Calculated properties

CaMn3Fe3P4 (space group P-6m2) was studied in DFT-PBE, where its volume equals 12.4 Å³/atom. UPSe (space group P4/nmm) was studied in r2SCAN+rVV10, where its volume equals 21.4 Å³/atom. Experimentally, it has a volume of 21.30 Å³/atom (diffraction). Within DFT-HSE06, KTlSe2 (space group I-4m2) is found to have a computed least direct gap of 1.20 eV. Ge2Sb4Te5 (space group R-3m) was studied in DFT-PBE, where its density equals 6.18 g/cm³, its energy above competing phases equals 14 meV/atom, its cohesive energy equals 2.84 eV/atom and its states at Fermi level equals 0.018 per eV per atom. Ca4Fe2Al2O11 (space group C2) was studied in DFT-r2SCAN, where its computed least direct gap equals 1.21 eV. CaFe4As2 (space group P4_2/mnm) was studied in DFT-r2SCAN, where its density equals 6.28 g/cm³, its energy above competing phases equals 85 meV/atom, its cohesive energy equals 4.12 eV/atom and its states at Fermi level equals 0.37 per eV per atom. Within DFT-r2SCAN, double perovskite barium indium tantalate is found to have a formation energy of -2.98 eV/atom. Within r2SCAN+rVV10, Zr2I3Br (space group P2_1/m) is found to have a formation energy of -1.15 eV/atom. Within DFT-PBE, CsSmMnSe3 (space group Cmcm) (remark: 4f moments left out) is found to have a largest atomic moment of 3.92 μB, a magnetisation of 0.00 T and a lead of parallel spins over the best other order of -103 meV per magnetic atom. Within DFT-r2SCAN, KLaCuO2(CO3) (space group P4bm) is found to have a largest atomic moment of 0.51 μB, a magnetisation of 0.00 T and a lead of parallel spins over the best other order of -79 meV per magnetic atom. HgPdF6 (space group R-3) was studied in DFT-r2SCAN, where its volume equals 13.9 Å³/atom. Within DFT-PBE, sodium orthotantalate (space group P2/c) is found to have a computed least direct gap of 4.66 eV. NaSi2N3 (space group Cmc2_1) was studied in r2SCAN+rVV10, where its magnetic moment equals 0.00 μB/atom. Within r2SCAN+rVV10, Pb2OI2 (space group P2_1/m) is found to have a volume of 33.8 Å³/atom. AgBi2VO6 (space group P2_1) was studied in DFT-r2SCAN, where its volume equals 15.0 Å³/atom. Li3(BF4)F2 (space group P2_1/m) was studied in DFT-PBE, where its volume equals 10.0 Å³/atom. Within r2SCAN+rVV10, Au5S2Br (space group Cmme) is found to have a formation energy of -0.06 eV/atom. Within DFT-PBE, cubic Cs2NaFeF6 (space group Fm-3m) is found to have a computed band gap of 1.73 eV. SrPtSi (space group P2_1/c) was studied in DFT-r2SCAN, where its formation energy equals -1.01 eV/atom. Within DFT-r2SCAN, KIrTlH7 (space group Cm) is found to have a formation energy of -0.20 eV/atom. Mg(ClO4)2·4H2O (space group C2/m) was studied in DD-r2SCANH, where its excess of the least direct gap over the band gap by DD-r2SCANH equals 0.12 eV. NiSbAs (space group Pmn2_1) was studied in DFT-r2SCAN, where its formation energy equals -0.23 eV/atom. Within DFT-PBE, MgCu2-type cerium dialuminide is found to have a largest atomic moment of 0.74 μB, a magnetisation of 0.17 T, a size of the spin polarisation at Fermi level of 61 % and a lead of parallel spins over the best other order of 14 meV per magnetic atom. In the lab, CeAl2 (Fd-3m) shows an ordered moment of 0.53 μB (for Ce). beta-salt of tartar was studied in DFT-r2SCAN, where its density equals 2.47 g/cm³ and its cohesive energy equals 4.89 eV/atom. In the lab, K2CO3 (P21/c) shows a density of 2.4 g/cm³. Within DFT-r2SCAN, α-BaZn2P2 is found to have an energy given off on taking up O2 of 7.76 eV per molecule and a mass that the first step takes up as O2 of 12.9 %. Within DFT-PBE, YNiZn (space group Pnma) is found to have a shear modulus of 28.9 GPa and a Young's modulus of 78 GPa. WMoSi4N8 (space group P-6m2) was studied in DFT-HSE06, where its computed band gap equals 2.11 eV. Within DFT-r2SCAN, Ga4AlAs5 (space group I-4m2) is found to have a magnetic moment of 0.00 μB/atom. BiMn7O12 (space group Im-3) was studied in DFT-r2SCAN, where its largest atomic moment equals 3.40 μB, its magnetisation equals 1.58 T and its size of the spin polarisation at Fermi level equals 100 %. PaCCl3 (space group P-1) was studied in r2SCAN+rVV10, where its volume equals 25.7 Å³/atom. Within PBE+U, Na2CrO4 (space group Fd-3m) is found to have a density of 2.96 g/cm³. Measurements on Na2CrO4 (Cmcm) find a density of 2.72 g/cm³. Within DFT-r2SCAN, RbCu2I3 (space group Cmcm) is found to have a volume of 34.7 Å³/atom.